At the PET-MAD-S 1.6 (machine-learned potential) level, RhAl2 (Fm-3m) shows a V/N of 17 A^3/atom.

According to PET-MAD-S 1.6+D3(BJ) (machine-learned potential), SrBi2O4 (R-3m) has a V/N of 19 A^3/atom.

According to PBEsol, Y3Se2 (R-3m) has a V/N of 26 A^3/atom.

According to HSE06, Mg6TiO8 (Fm-3m) (ε_[001] = +1%, uniaxial) has a V/N of 10 A^3/atom.

At the PET-OMat-S (machine-learned potential) level, MgB4 (Pnma) (+1.2% biaxial strain in the (001) plane) shows a V/N of 9 A^3/atom. Experimentally, unstrained MgB4 (Pnma) has a volume of 9.04 Å³/atom (diffraction).

According to r²SCAN+rVV10, C2H8CdN2O4Te2 (P2_1/c) (under 8 GPa) has a V/N of 11 A^3/atom.

At the LDA level, CaSn2Te3 (P-3m1) ((0001) biaxial strain, ε = +2%) shows a V/N of 31 A^3/atom.

According to LDA, CaPb2S3 (I4/mmm) has a V/N of 24 A^3/atom.